DFT results

Calculations on LiPtCu [Cmmm] with GGA-PBE yield a magnetization M of 0.0 μ_B/atom.

Calculations on CaPtSn [Pnma] with r2SCAN+rVV10 yield a calculated density of 8.87 g/cc, a formation energy with respect to competing phases of -84 meV per atom, an atomisation energy per atom of 4.93 eV per atom and a total density of states (TDOS) at E$_F$ of 0.38 per eV per atom.

In experiments on CdSe (P63mc), the band gap is 1.74 eV (300 K). With HSE06+D3, we obtain for NaCl-type CdSe a calculated band gap of 0.3 eV.

With r²SCAN, we obtain for TlY2Te6 [I4/mmm] (wavelength: 633, thickness: 10) a chroma C* of 23, a solar absorption efficiency of a flat surface of 44 %, a light transmittance τ$_v$ of a layer of thickness 10 nm under daylight illumination of 68 %, a hyperbolic bandwidth of 1.72 eV and a ΔR between polarizations at 633 nm of 32 points.

As measured, SrO (cubic, Fm-3m) has a density of 4.99 g/cm³ (single crystal, 300 K). As measured, SrO (rock salt, Fm-3m) has a cohesive energy of 239.8 kcal/mol, or 5.199 eV per atom. Calculations on SrO [P6$_3$/mmc] with r²SCAN yield a calculated density of 5.09 g/cc and an atomisation energy per atom of 5.20 eV per atom.

As measured, Mg2Si (Fm-3m) has a smallest direct gap of 2.17 eV (roughly, at 77 K, by reflectivity). With HSE, we obtain for Mg2Si [Fm-3m] a calculated E$_g$ (direct) of 2.54 eV.

Calculations on K2CdI4 [P21] with a switching path (energies and Berry phases in r2SCAN) yield a theoretical polarization switching field of 4.8 MV/cm.

With r2SCAN+rVV10, we obtain for Na$_2$LiAlF$_6$ [I4$_1$/acd] a calculated density of 2.81 g/cc, a formation energy with respect to competing phases of 33 meV per atom and an atomisation energy per atom of 4.73 eV per atom.